{"formula": "VNiSi", "sg": "F-43m", "case": "(110) surface, 5.8 Å film", "xc": "PET-OMat-S (machine-learned potential)", "surface energy per unit area [J/m2]": 2.07}
{"formula": "O1-nickel dioxide", "sg": "P-3m1", "case": "two-dimensional (2D) nanosheet, 3 layers", "xc": "DFT-HSE06", "electron affinity [eV]": 7.00}
{"formula": "willemite-II Si3N4", "sg": "I-43d", "case": "O substituting for N, 1 in 16", "xc": "DFT-PBEsol", "substitutional energy [eV]": 0.81}
{"formula": "InSb", "sg": "Imm2", "case": "(100) surface, 14.0 Å film", "xc": "DFT-PBEsol", "workfunction [eV]": 4.11, "observed": "InSb (zinc blende, F-43m): work function 4.77 eV"}
{"formula": "Bi2O2Te", "sg": "I4/mmm", "case": "(101) surface, 7.7 Å film", "xc": "DFT-PBE", "avg. NN distance rNN [angstrom]": 2.363, "slab thickness between the outermost nuclei [angstrom]": 5.920, "closest atom–atom distance [angstrom]": 2.170}
{"formula": "ordered W₀.₇₅Mo₀.₂₅O₃", "sg": "P4", "case": "neutral W vacancy (site 3 of 3), 32-atom cell, from the pure elements", "xc": "DFT-PBEsol", "remark": "doubtful: it includes the strain energy of another functional's geometry", "defect formation enthalpy ΔHf [eV]": 17.09}
{"formula": "Sc₄AlInN₆", "sg": "C2", "xc": "r²SCAN+D3(BJ)", "one-third of the trace of the high-frequency dielectric tensor": 8.055}
{"formula": "tetragonal tungsten disilicide", "xc": "DFT (LDA)", "atomic volume [Å³/atom]": 13.2, "observed": "volume 13.48 Å³/atom (diffraction)"}